Computed values

| Compound | Space group | Case | Method | Remark | V/N [Å^3/atom] | observed |
|---|---|---|---|---|---|---|
| Nb<sub>8</sub>Ni<sub>3</sub>Pt | #12 | - | MACE-MPA-0 (machine-learned potential) | - | 16.1 | - |
| MnFe<sub>6</sub> | #12 | - | MEAM (force field) | not the ground state | 11.9 | - |
| Rb2PdH6 | Fm-3m | +1% biaxial strain in the (001) plane | PBEsol0 | - | 16.9 | - |
| ordered MgSn<sub>0.5</sub>Si<sub>0.5</sub>N<sub>2</sub> | #82 | - | GGA-PBEsol | - | 12.2 | - |
| PuNi<sub>3</sub> | #221 | - | HSE | - | 14.0 | PuNi3 (R-3m): volume 14.64 Å³/atom (diffraction) |
| carbon dioxide | #136 | at 0.5 GPa | HSE06+D3 | doubtful: two programs disagree under rVV10 | 14.3 | CO2 (Pa-3) at ambient pressure: volume 14.82 Å³/atom (150 K, diffraction) |
| FeRh2S4 | P-1 | - | PET-OMat-S (machine-learned potential) | - | 16.2 | - |
| YAgSe2 | P-421m | - | r²SCAN | - | 24.6 | - |
| PdNi<sub>2</sub>B | #63 | - | GGA-PBEsol | - | 10.1 | - |
| Sn2STe | Amm2 | - | r2SCAN+rVV10 | - | 28.0 | - |
| Mn<sub>2</sub>Zn<sub>2</sub>N | #123 | - | WC | - | 12.2 | - |
| Ba<sub>2</sub>TiSTe<sub>2</sub>Se | #71 | - | GGA-PBEsol | - | 29.2 | - |
| NaBeSb | #129 | - | HSE | - | 21.3 | NaBeSb (P63/mmc): volume 23.10 Å³/atom (diffraction) |
| VReSe<sub>3</sub>Te | #6 | (001) biaxial strain, ε = -3% | rev-vdW-DF2 | - | 21.1 | - |
| In<sub>4</sub>SiS<sub>4</sub> | #9 | -2% axial strain in the [010] direction | GGA-PBEsol | - | 24.4 | - |
| SrTa<sub>4</sub>O<sub>11</sub> | #182 | at 8 GPa | HSE | - | 12.6 | SrTa4O11 (P6322) at ambient pressure: volume 13.05 Å³/atom (295 K, diffraction) |
| Ba<sub>2</sub>Ca<sub>2</sub>Hg<sub>4</sub>BiSb<sub>3</sub> | #8 | - | GGA-PBEsol | - | 29.7 | - |
| FeSnPb<sub>2</sub>O<sub>6</sub> | #148 | ordered R-3 structure with 100% unlike-atom pairs | r2SCAN+rVV10 | - | 15.3 | - |
| K<sub>6</sub>AsBi | #187 | (10-10) biaxial strain, ε = +1% | HSE | - | 42.2 | - |
| NaBrF<sub>6</sub> | #166 | - | HSE | - | 14.1 | - |
| uranium nitride chloride | #129 | - | vdW-DF2 | - | 19.7 | volume 17.97 Å³/atom (diffraction) |
| ordered SnCd<sub>0.5</sub>Hg<sub>0.5</sub>Se<sub>2</sub> | #10 | - | GGA-PBEsol | - | 24.8 | - |
| MgBeZn4S6 | Cm | - | GGA-PBEsol | - | 18.8 | - |
| ZrNbSi<sub>2</sub>Sb<sub>2</sub> | #99 | - | GGA-PBEsol | - | 18.8 | - |
| Ba<sub>2</sub>Ag<sub>2</sub>ZnO<sub>2</sub>Te<sub>2</sub> | #139 | - | r²SCAN | - | 22.3 | - |
| Sr<sub>2</sub>CaBi<sub>2</sub> | #36 | - | GGA-PBEsol | - | 36.7 | - |
| Ni<sub>2</sub>Co<sub>3</sub>Ge | #164 | - | SCAN | doubtful | 11.2 | - |
| CrAg<sub>5</sub> | #12 | - | SevenNet-0 (machine-learned potential) | - | 17.9 | - |
| ErZr2Ga4 | I4/mmm | - | MACE-MPA-0 (machine-learned potential) | - | 19.9 | - |
| Fe<sub>4</sub>PtNi | #191 | (0001) biaxial strain, ε = +1% | EAM (force field) | - | 11.6 | - |
| Ni<sub>5</sub>PtSi<sub>3</sub> | #38 | - | r²SCAN | - | 11.7 | - |
| matlockite-type gadolinium oxide chloride | - | +1.5% axial strain in the [001] direction | SevenNet-0 (machine-learned potential) | - | 18.1 | - |